Formula, Space group, Functional, Remark, Mean atomic volume [Å^3/atom], expt.
Cd4 S4 Se1 Zn1, Cm, Stillinger-Weber (force field), -, 24.3, -
As2 P2 Tl1 Y3 Zn1, Cmm2, DFT-PBEsol, -, 30.1, -
zincite (ZnO), -, DFT (LDA), -, 11.5, "volume 11.90 Å³/atom (293 K, diffraction)"
L10 NiPt, P4/mmm, DFT-PBEsol, -, 12.8, -
ilmenite-type LiTaO3, R-3, DFT-PBEsol, -, 11.1, LiTaO3 (R3c): volume 10.56 Å³/atom (diffraction)
Ag4 Al1 Cu1, Pm, PET-MAD-S 1.6 (machine-learned potential), -, 16.0, -
Mo1 N2 Ta1, P-6, DFT-PBEsol, -, 11.0, -
As1 Ga4 In1 P4, I-4, PET-OMat-S+D3(BJ) (machine-learned potential), -, 21.7, -
Hg1 Pb1 Se1 Sn2 Te3, Amm2, DFT (LDA), -, 28.9, -
skippenite (Bi2Se2Te), R-3m, DFT (LDA), -, 28.8, volume 29.43 Å³/atom (diffraction)
Ge1 Te1 Th1, I4/mmm, PET-MAD-S 1.6 (machine-learned potential), -, 27.3, -
ordered PtS0.5Te1.5, P3m1, PBE+D3(BJ), -, 22.0, -
Ba1 O6 Sr1 Zr2, I-42m, DFT-PBE, doubtful, 14.6, -
zinc-blende GaAs, F-43m, WC, -, 23.2, volume 22.59 Å³/atom (diffraction)
Ga3AsP2, Cmc21, MACE-MPA-0+D3(BJ) (machine-learned potential), -, 21.2, -
Al1 Ga6 In1 P8, Pm, PET-OMAD-S (machine-learned potential), -, 20.8, -
Cd1 Cl1 I3 Rb2, Immm, PBE+D3(BJ), -, 40.4, -
Be3Mn, Pm-3m, MACE-MPA-0 (machine-learned potential), -, 8.3, -
norsethite BaMgC2O6, R-3m, DFT-PBE, -, 12.6, volume 12.21 Å³/atom (diffraction)
B1 Sc3 Sn1, Pm-3m, DFT (LDA), -, 18.8, volume 19.10 Å³/atom (diffraction)
ordered Sb2S1.5Te1.5, C2/m, PET-MAD-S 1.6+D3(BJ) (machine-learned potential), -, 28.7, -
Hf1 S8 Sn2 Ti1, C2/m, DFT-PBEsol, -, 22.0, -
B2 NiMn, -, DFT-PBEsol, -, 11.8, volume 13.23 Å³/atom (diffraction)
S8 Sn3 Zr1, P2/m, DFT (LDA), -, 21.6, -